First-principles data

HSE06 run on ordered Sn₀.₂Ge₀.₈ (R3m, #160), at p = 3 GPa finished: atomic volume = 24.2 Å^3/atom
LDA run on K₃RbAu₂P₂ (Pm, #6) finished: atomic volume = 26.6 Å^3/atom
mBEEF run on MoCdInF₆ (P312, #149) finished: formation energy = -2.32 eV/atom
r²SCAN run on InGa₂P₂As (I-4m2, #119), (001) plane strained biaxially by +2.4% finished: energy relative to the unstrained structure = 9.078 meV/atom, average in-plane stress (σxx + σyy)/2 (tensile > 0) = 2.633 GPa
PBEsol run on V₂PdN (R-3m, #166) finished: resistivity–mean free path product in the basal plane = 5.905 10⁻¹⁶ Ω m², Hill-averaged Poisson ratio = 0.311, polycrystalline longitudinal sound velocity = 6.775 km/s, vt (polycrystal) = 3.547 km/s, Debye temperature from elastic constants = 525.1 K
PET-MAD-S 1.6 (machine-learned potential) run on Ca₃BPO₃ (P6₃/mmc, #194) finished: G_Hill = 49.78 GPa, aggregate Young's modulus Y (VRH) = 121.3 GPa, stiffness matrix element C11 = 169.2 GPa, stiffness matrix element C12 = 45.55 GPa, stiffness matrix element C13 = 33.17 GPa, stiffness matrix element C33 = 103.7 GPa
MACE-MPA-0 (machine-learned potential) run on Cu₂TiAs₂ (P-3m1, #164) (remark: without LO-TO splitting) finished: highest phonon wavenumber at q = 0 (without LO–TO splitting) = 208 1/cm
MACE-MPA-0 (machine-learned potential) run on dreyerite (BiVO₄), under uniaxial strain of +0.8% in the [100] direction finished: atomic volume = 14.9 Å^3/atom; vs experiment: unstrained BiVO4 (I41/amd): volume = 14.63 Å³/atom (diffraction)
LDA (VWN) run on Mn₆InGaC₂ (Fm-3m, #225) finished: near-Fermi-level density of states (DOS, window half-width ≈ 0.4 eV) = 1.108 states/eV per atom, spin polarisation of the electronic states near the Fermi level = -32.77 %, largest atomic spin magnetic moment = 2.058 Bohr magnetons
PBEsol+D3(BJ) run on ordered In₀.₅Al₀.₅P (P3m1, #156), (0001) plane strained biaxially by +3% finished: energy relative to the unstrained structure = 19.87 meV/atom, average in-plane stress (σxx + σyy)/2 (tensile > 0) = 4.514 GPa
PET-OMat-S (machine-learned potential) run on RuCuNiAl₃ (P3m1, #156) finished: stiffness matrix element C44 = 25.08 GPa, Hill-averaged Poisson ratio = 0.405, polycrystalline longitudinal sound velocity = 5.505 km/s, vt (polycrystal) = 2.200 km/s, Debye temperature from elastic constants = 315.9 K
PET-OMAD-S+D3(BJ) (machine-learned potential) run on AlGaPSb (Cc, #9) finished: G_Hill = 35.90 GPa, aggregate Young's modulus Y (VRH) = 91.73 GPa, highest Γ-point phonon frequency of the simulation cell = 438.9 1/cm, formation energy referenced to the I-42d phases of Al₂PSb and Ga₂PSb = 4.569 meV/atom, Hill-averaged Poisson ratio = 0.278, theoretical Vickers hardness (Hv, empirical model) = 5.421 GPa
LDA run on PtNi (R-3m, #166), (11-20) plane strained biaxially by -1% finished: near-Fermi-level density of states (DOS, window half-width ≈ 0.2 eV) = 1.646 states/eV per atom, ⟨vF⟩ = 3.115 10⁵ m/s, spin polarisation of the electronic states near the Fermi level = -56.30 %, largest atomic spin magnetic moment = 0.718 Bohr magnetons, energy relative to the unstrained structure = 3.680 meV/atom, average in-plane stress (σxx + σyy)/2 (tensile > 0) = -4.572 GPa; vs experiment: unstrained Ni0.5Pt0.5 (alloy, Fm-3m): ordered moment = 0.28 μB (for Ni, magnetic diffuse neutron scattering)
HSE06 run on SrYAlGa₃ (R3m, #160) finished: computed band gap = 0.00 eV
PBEsol run on MgZnGeS₄ (I-4, #82), with the lattice vectors of CdZnGeS₄ (remark: without LO-TO splitting) finished: highest phonon wavenumber at q = 0 (without LO–TO splitting) = 378 1/cm
PBEsol run on ordered HgS₀.₂Te₀.₈ (R3m, #160) finished: atomic volume = 32.6 Å^3/atom
MACE-MPA-0 (machine-learned potential) run on CaAgInSi₂ (I-4m2, #119) finished: formation energy = -0.17 eV/atom
r²SCAN run on InAl₃As₂P₂ (P3m1, #156) finished: formation energy = -0.58 eV/atom
r²SCAN run on SrNi₂Si (Pmmn, #59) finished: formation energy = -0.51 eV/atom
r²SCAN run on Lu₆Al₂O (Fm-3m, #225) finished: ρ = 9.403 g/cc, average nearest-neighbor distance = 2.523 angstrom, lattice constant a = 9.248 angstrom, average first-shell bond length around the Lu site = 2.310 angstrom
r²SCAN run on InAlSb2 (P3m1), +4.5% biaxial strain in the (11-20) plane, other dimensions held (remark: doubtful: the gap is so narrow that the bands may be crossed or inverted) finished: computed minimum direct band gap = 0.035 eV
SCAN+rVV10 run on ZrS2 (C2/m) finished: atomic volume = 22.7 Å^3/atom
HSE06 run on ordered Sr₀.₅Ca₀.₅Sb₂ (P-1, #2), (001) plane strained biaxially by -0.5% finished: energy relative to the unstrained structure = 0.411 meV/atom, average in-plane stress (σxx + σyy)/2 (tensile > 0) = -0.418 GPa
HSE06 run on AgIn₂AsTe₂ (I-4m2, #119) finished: computed minimum direct band gap = 0.511 eV
PBEsol run on B2 RhMg finished: Hill-averaged Poisson ratio = 0.287, polycrystalline longitudinal sound velocity = 5.467 km/s, vt (polycrystal) = 2.987 km/s, Debye temperature from elastic constants = 405.3 K
LDA run on La₂PbSnO₆ (R-3, #148) finished: Debye temperature from elastic constants = 314.7 K
SevenNet-0 (machine-learned potential) run on Y₂Ni₂Te (P-6m2, #187), (0001) plane strained biaxially by -2% finished: energy relative to the unstrained structure = 6.660 meV/atom, average in-plane stress (σxx + σyy)/2 (tensile > 0) = -2.378 GPa
r²SCAN run on Fr₂GeCl₄ (I4/mmm, #139) finished: formation energy = -1.69 eV/atom
vdW-DF3-opt1 run on Ba2SrLa3Ca6 (I4mm), +3% biaxial strain in the (110) plane finished: computed band gap = 0.00 eV
PBEsol run on Sc2Ti4C3 (C2/m) finished: atomic volume = 14.1 Å^3/atom
revPBE0 run on Ga4BAs5 (I-4m2), -2% uniaxial strain along [100] finished: computed band gap = 1.77 eV
PBEsol run on wurtzite ZnS (P6₃mc, #186) finished: orientation-averaged phonon thermal conductivity at 300 K = 40.41 W/m·K, lattice contribution to the c-axis thermal conductivity at 300 K = 41.03 W/m·K, direction-averaged lattice contribution to the thermal conductivity at 300 K with every element isotopically pure = 45.83 W/m·K; vs experiment: ZnS (cubic, F-43m): thermal conductivity = 0.27 W/(cm K) (300 K); ZnS (phase not stated): thermal conductivity = 0.27 W/(cm K), or 27 W/(m K) (300 K, pulse method)